Computed values

| formula | symmetry | case | theory | remark | result | measured |
|---|---|---|---|---|---|---|
| double perovskite Cs2KAgF6 | - | element: Ag | r2SCAN+U+V | - | mean U by linear response in r2SCAN 3.80 eV; mean V to the ligands by linear response in r2SCAN 1.80 eV | - |
| InZr3F13 | P-3m1, #164 | - | r2SCAN+rVV10 | - | density 4.32 g/cm³; energy above competing phases 47 meV/atom; cohesive energy 5.67 eV/atom | - |
| ordered Cs0.5Rb0.5Cu2F6 | Pmn21, #31 | - | r2SCAN+rVV10 | - | density 4.56 g/cm³; energy above competing phases -2 meV/atom; cohesive energy 3.76 eV/atom | - |
| HfAl3Si | Cm, #8 | - | DFT-r2SCAN | - | energy of formation -0.23 eV per atom | - |
| Co2B | Fddd | - | DFT-r2SCAN | - | magnetisation μ0M in r2SCAN 1.24 T | - |
| Hf2Si3Bi2 | P1, #1 | - | r2SCAN+rVV10 | - | net moment 0.00 μB per atom | - |
| chromium(III) telluride (Cr2Te3) | P63/mmc, #194 | - | r2SCAN+rVV10 | - | net moment 1.21 μB per atom | Cr2Te3 (P-31c): net moment = 0.8 μB/atom (from magnetisation measurements) |
| LiYZr2N4 | R-3m | - | DFT-HSE06 | - | theoretical least direct gap 3.02 eV; theoretical band gap with spin-orbit coupling 2.32 eV | - |
| calcium metavanadate (CaV2O6) | Cmce, #64 | - | r2SCAN+rVV10 | - | volume 14.2 Å³ per atom | - |
| SiB5C | Cm, #8 | - | the RPA on formation and cohesion (on r2SCAN's orbitals) | - | formation energy by the RPA -0.03 eV per atom; cohesive energy by the RPA 5.68 eV per atom | - |
| SrLa3Ni2O8 | Amm2 | transition: either | HSE06 fit to orders | - | Curie-Weiss temperature by the fit to orders in HSE06 178 K | - |
| Cr2MoO6 | Pbcn | - | r2SCAN+U | the magnetic order is undecided | largest atomic moment 2.29 μB; magnetisation 0.00 T; lead of parallel spins over the best other order -2 meV per magnetic atom | - |
| CuGa3O6 | C2/m | - | DFT-r2SCAN | - | density 5.81 g/cm³; energy above competing phases 99 meV/atom; cohesive energy 4.57 eV/atom | - |
| FePdAl2 | Fm-3m, #225 | spin-paired calculation | r2SCAN+rVV10 | - | volume 12.7 Å³ per atom | - |
| V2Al5C5 | P63/mmc, #194 | double counting: fixed, bands: r2scan, kelvin: 600 | r2SCAN+DMFT at 600 K with a fixed double counting | - | magnetic ions' share of the states at the poorer edge of the gap by DMFT, taken as 0 if there is no gap or a wide band sets it 0.00 % | - |
| Sc2SnTe5 | C2/m, #12 | - | r2SCAN+rVV10 | the magnetic order is undecided | net moment 0.01 μB per atom | - |
| spinel cobalt rhodite | - | start: r²SCAN | G0W0@r2SCAN | - | band gap by G0W0 from r2SCAN 1.87 eV; least direct gap within one spin by G0W0 from r2SCAN 1.90 eV; splitting of the conduction edge between the spins by G0W0 from r2SCAN 0.00 eV; splitting of the valence edge between the spins by G0W0 from r2SCAN 0.00 eV | - |
| Cr2UO6 | P-31m, #162 | transition: Néel | HSE06 fit to orders | - | mean-field Néel temperature by the fit to orders in HSE06 200 K; Curie-Weiss temperature by the fit to orders in HSE06 -181 K; magnon bandwidth by the fit to orders in HSE06 36 meV; magnon speed by the fit to orders in HSE06 10.8 km/s | - |
| Ti15TaN16S8 | P3m1, #156 | - | DFT-r2SCAN | - | bulk modulus 182 GPa | - |
| Y2HfSi | P4/nmm, #129 | - | DFT-r2SCAN | - | energy of formation -0.47 eV per atom | - |
| Sr3LaZrNb3O12 | C2/c | double counting: following, bands: pbesol, kelvin: 600 | PBEsol+DMFT at 600 K | - | magnetic ions' share of the states at the poorer edge of the gap by DMFT, taken as 0 if there is no gap or a wide band sets it 0.00 % | - |
| Fe3TiO6 | C2/m, #12 | - | r2SCAN+U | - | shear modulus 70 GPa; Young's modulus 177 GPa | - |
| Zn4SiN4 | I-4, #82 | - | DFT-r2SCAN | - | energy of formation -0.39 eV per atom | - |
| Ti3Mn2FeN | Fd-3m, #227 | - | DFT-PBEsol | - | net moment 0.31 μB per atom | - |
| Ga5Ge3 | Cmcm, #63 | - | DFT-r2SCAN | - | volume 20.1 Å³ per atom | - |
| VCrPt4 | Pmmn, #59 | - | DFT-PBEsol | - | energy of formation -0.41 eV per atom | - |
| CuSnO3 | P-1 | - | r2SCAN+U | - | density 6.60 g/cm³; energy above competing phases 102 meV/atom | - |
| La5PbSi2O | P4/ncc | - | DFT-r2SCAN | - | density 6.25 g/cm³; energy above competing phases -30 meV/atom; cohesive energy 5.19 eV/atom; states at Fermi level 0.52 per eV per atom | - |
| V2Pd5Cu | Cmmm | - | DFT-r2SCAN | - | density 10.23 g/cm³; energy above competing phases 12 meV/atom; cohesive energy 4.47 eV/atom; states at Fermi level 0.64 per eV per atom | - |
| lanthanum sulfide (La2S3) | R-3c, #167 | - | r2SCAN+rVV10 | - | theoretical band gap 3.04 eV | La2S3 (phase not stated): band gap = 2.77 eV |
| Cs3LaBi2Se6 | C2/m, #12 | - | r2SCAN+rVV10 | - | density 5.77 g/cm³; energy above competing phases 0 meV/atom; cohesive energy 3.64 eV/atom | - |
| NiPd11Tl4H3 | P4/mmm, #123 | - | DFT-r2SCAN | - | shear modulus 47 GPa; Young's modulus 128 GPa | - |